Simulation summary

At the HSE06 level, Al9NiRu2Ti4 in P4mm (+3% uniaxial deformation along [001], cell otherwise fixed) shows a theoretical band gap of 0.00 eV. At the HSE06+BSE level, AsF5Fr2O in I4mm (at 3 GPa) shows a binding energy of the lowest Q = 0 exciton of 2.349 eV, a lowest bright exciton energy of 3.021 eV and a refractive index at λ = 589 nm from the Bethe–Salpeter equation of 1.627. According to TM, MnNb5 in Cmmm has a theoretical band gap of 0.00 eV. At the HSE06 level, CsRbOsO4 in I-4 (I-4 order with 78% unlike pairs) shows a formation enthalpy of -1.28 eV atom⁻¹. According to GGA-PBEsol, Co2Pt2Ni3Al7 in P4/mmm (+2% biaxial strain in the (001) plane) has a net magnetic moment μ of 0.05 μB per atom. According to GGA-PBEsol, Ni2SSe2 in R-3m (at 1.5 GPa) has a density of electronic states g(E) within roughly 0.2 eV on either side of the Fermi level of 0.605 states/eV per atom. At the RPA@r2SCAN level, Mg2Se3Ta in P-3m1 shows a formation enthalpy of -0.93 eV atom⁻¹. According to LAK, 3R-MoSe2 ([0001] axis strained uniaxially by -2%) has a theoretical band gap of 1.03 eV. Experiment gives MoSe2 (3-layer polytype, R3m) an optical gap of 1.4 eV (nanostructure, 2 layers, 4 K, photoluminescence). According to GGA-PBEsol, CaAgSe2 in P4/mmm has a density of electronic states g(E) within roughly 0.2 eV on either side of the Fermi level of 0.360 states/eV per atom and a mean Fermi velocity ⟨vF⟩ of 6.333 10⁵ m/s. At the HSE06 level, AlAuS2 in P42/m shows a cell volume per atom of 29.5 Å^3/atom. According to GGA-PBEsol, Ge6MoZr2 in C222 has a minimum optical phonon frequency ω_min at the Γ point (imaginary modes negative) of 91.54 cm^-1. According to r²SCAN, CsSnTe2 in I4/mcm has a density of electronic states g(E) within roughly 0.2 eV on either side of the Fermi level of 0.382 states/eV per atom. At the MACE-MPA-0 (machine-learned potential) level, ZrCo3Al2 in P4/mmm shows a GH of 77.03 GPa, an E_VRH of 199.9 GPa, an elastic constant C11 of 254.3 GPa, an elastic constant C12 of 110.9 GPa, an elastic constant C13 of 122.7 GPa and an elastic constant C33 of 259.6 GPa. According to rVV10, Pt2S6V in R-3 (AFM, alternating (10-11) planes) has a highest spin magnetic moment among all atomic sites of 1.137 μ_B. At the HSE06 level, BrClK6O2 in Cmmm shows a theoretical lowest direct band-gap energy E_dir of 2.241 eV. According to SevenNet-l3i5 (machine-learned potential), AuIr5 in Cmmm has a GH of 72.01 GPa, an E_VRH of 197.7 GPa, a νH of 0.373, an aggregate compressional wave velocity VP of 4.093 km s⁻¹, a transverse elastic wave velocity in the polycrystal of 1.843 km s⁻¹ and an elastic-constant Debye temperature TD of 250.3 K. At the GGA-PBEsol level, MnSc2Ta in Imm2 shows a minimum optical phonon frequency ω_min at the Γ point (imaginary modes negative) of 113.6 cm^-1. At the GGA-PBEsol level, Au2F6Li in P321 shows a cell volume per atom of 14.2 Å^3/atom. According to HSE06+D3, C6Cl2N4S2 in P21/c has a theoretical lowest direct band-gap energy E_dir of 1.961 eV. At the GGA-PBEsol level, C2SeTe5Tl4 in C2 shows a cell volume per atom of 28.8 Å^3/atom. According to r²SCAN, C8Si4TaTi3 in R3m (at 8 GPa) has a density of electronic states g(E) within roughly 0.4 eV on either side of the Fermi level of 0.162 states/eV per atom. At the HSE06+D3(BJ) level, Se8VW3 in P-6m2 (+0.8% equibiaxial strain in (10-10)) shows a net magnetic moment μ of 0.08 μB per atom. According to PET-OMat-S (machine-learned potential), Cu7Ni3 in C2/m has a formation enthalpy of 0.01 eV atom⁻¹. According to PBEsol+DMFT, Rh4W in I4/m has a long-time d-shell moment in the paramagnet (maximum over sites) of 0.108 μ_B, a largest instantaneous d-shell magnetic moment of 1.287 μ_B and a quasiparticle mass enhancement of 1.151. At the r2SCAN+D3(BJ) level, BrNTi in R-3m shows a GH of 25.99 GPa, an E_VRH of 67.69 GPa, an elastic constant C11 of 176.4 GPa, an elastic constant C12 of 73.57 GPa and an elastic constant C13 of 17.35 GPa. At the r²SCAN level, CuNi2PtRu4 in P4mm shows a mass density of 12.65 g/cm³, a mean NN distance of 2.578 angstrom, a lattice parameter a of 2.632 angstrom, a c lattice constant of 14.78 angstrom and an average distance from the Ru site to its first coordination shell of 2.750 angstrom. At the r²SCAN level, Ca2O5Ti2 in Pmmm shows a cell volume per atom of 12.6 Å^3/atom. At the GGA-PBEsol level, Ag2ScZn in Fm-3m shows an elastic constant C44 of 46.50 GPa and a νH of 0.392. According to TM, NScSnTi in P-6m2 has a density of electronic states g(E) within roughly 0.2 eV on either side of the Fermi level of 0.502 states/eV per atom. According to HSE06, CaLaBiZrO6 in R3 (on the lattice of SrLaBiZrO6) has a theoretical band gap of 4.73 eV. At the HISS level, Cd2Ge8S5SeTe4 in Cm shows a theoretical band gap of 1.19 eV. At the N12 level, MnFeGe2 in P4/mmm (-2.25% biaxial strain in the (100) plane) (remark: doubtful: the cell isn't fully relaxed) shows a cell volume per atom of 11.5 Å^3/atom.